Simulation summary

According to r2SCAN meta-GGA, the (10-10) surface of Sc4Rh2NiGa (R-3m) (3.9 Å film) has a mean nearest-neighbour distance of 2.520 Å, a vertical distance between the film's topmost and bottommost nuclei of 3.015 Å and a minimum distance between any two atoms of 2.353 Å.

According to r2SCAN meta-GGA, Ca$_{2}$PtPd$_{3}$Ga$_{4}$ (P$\bar{4}$m2) has a DOS near E$_{F}$ (about ±0.4 eV) of 0.440 states/eV per atom.

At the r2SCAN meta-GGA level, a neutral Cu-on-In antisite in Au4Cu3In (C2/m) (32-atom cell, from the pure elements) (remark: doubtful) shows an E$_{form}$ of 0.5 eV.

At the r2SCAN meta-GGA level, Sb$_\text{P}$ in wurtzite boron phosphide (1 in 36) shows a substitution energy of 2.6 eV.

According to DFT-LDA, a (100)-oriented Sr$_{5}$S$_{4}$Se surface (C2/m) (18.4 Å film) has a valence band maximum below the vacuum level of 3.3 eV.

According to HSE06 hybrid DFT, Y$_\text{Zr}$ in Zr$_{2}$PdAl$_{3}$ (R$\bar{3}$m) (1 in 8) has a substitution energy of 0.3 eV.

At the PBEsol+D3(BJ) level, a (010)-oriented Ga$_{3}$AlBAs$_{5}$ surface (Cm) (3.9 Å film) shows a valence band maximum below the vacuum level of 5.3 eV.

According to DFT-LDA, K$_{2}$TaNbO$_{6}$ (Fm$\bar{3}$m) has a B$_{0}$ of 218 GPa.

According to r2SCAN meta-GGA, Pt substituting for Ni (site 2 of 5) in Rh3CoNi12 (P4/mmm) (8.33% Pt) has a DOS near E$_{F}$ (about ±0.4 eV) of 1.086 states/eV per atom, a spin polarization near the Fermi level of -64.80 %, a cell spin magnetic moment of 14.21 Bohr magnetons and a largest single-site spin moment (m$_{max}$) of 2.073 Bohr magnetons.

At the HSE06 hybrid DFT level, a (100)-oriented vanadium(III) oxyfluoride surface (P4$_{1}$2$_{1}$2) (9.2 Å film) shows an electron affinity (EA) of 4.4 eV.

According to AM05, a neutral S vacancy (site 4 of 4) in Cu4MnSi2S7 (P1) (28-atom cell) has a cell spin magnetic moment of 9.998 Bohr magnetons and a largest single-site spin moment (m$_{max}$) of 4.202 Bohr magnetons.

According to PET-OMAD-S (machine-learned potential), a neutral Sc-on-Sb antisite in Sc4CoSb (C2/c) (24-atom cell, from the pure elements) has an E$_{form}$ of 3.1 eV.

At the PET-MAD-S 1.6 (machine-learned potential) level, Na$_{4}$MoN$_{2}$S$_{2}$ (P$\bar{1}$) shows an elastic-constant Debye temperature T$_{D}$ of 290.4 K.

At the HSE06 hybrid DFT level, the (001) surface of NpN (Fm-3m) (4.8 Å film) (remark: doubtful: the cells may be in different spin or electronic states, so their differences needn't come from the stated change) shows a magnetization M of 2.0 Bohr magnetons per atom.

According to r2SCAN meta-GGA, GdScCu$_{8}$Ga$_{2}$ (P$\bar{4}$m2) has a magnetization M of 0.6 Bohr magnetons per atom.

According to DFT (PBEsol), a (100)-oriented Lu$_{4}$Hf$_{3}$O$_{12}$ surface (P$\bar{1}$) (12.0 Å film) has a γ$_{surf}$ of 1.4 J/m^2.

At the r2SCAN meta-GGA level, SrPb$_{2}$SnTe$_{4}$ (P4/mmm) shows a volume of 35 Å3/atom.

According to DFT (PBEsol), P$_\text{O}$ in fluorite plutonium dioxide (3.12% P) has a cell length a of 5.350 Å, an average distance from the dopant site to its 4 nearest neighbors of 2.501 Å and an atomic volume change ΔΩ/Ω$_{0}$ of 1.955 %.

At the r²SCAN+rVV10 level, Ti$_\text{W}$ (next to 2 Mo, 4 Pt and 6 W) in W$_{3}$Mo$_{3}$Pt$_{2}$ (P4mm) (1 in 12) shows a DOS near E$_{F}$ (about ±0.4 eV) of 0.795 states/eV per atom.

According to r2SCAN meta-GGA, KBr$_{2}$ (C2/m) has a volume of 39 Å3/atom.

At the r2SCAN meta-GGA level, a (110)-oriented TiV$_{2}$Cr surface (P4/mmm) (6.2 Å film) shows an electron work function of 4.7 eV.

According to DFT (PBEsol), Pb substituting for Ag in AgCuZnGeTe4 (I-4) (1 in 4) has a DOS near E$_{F}$ (about ±0.4 eV) of 0.287 states/eV per atom.

According to HISS, neutral Ge$_\text{Cd}$ in copper cadmium germanium selenide (Pc) (32-atom cell) has a calculated largest energy gap near the Fermi level of 1.255 eV and a calculated HOMO-LUMO gap of 1.255 eV. Experimentally, undoped Cu2CdGeSe4 (tetragonal stannite, I-42m) has a band gap of 1.2 eV (single crystal, 300 K, optical absorption).

According to r2SCAN meta-GGA, neutral V$_\text{Ti}$ (next to 8 Mo and 6 Ti) in TiMo (Pmmn) (32-atom cell) has a mean outward relaxation of the nearest neighbours around the defect of -0.006 Å and a maximum displacement of a host atom from its unrelaxed position of 0.097 Å.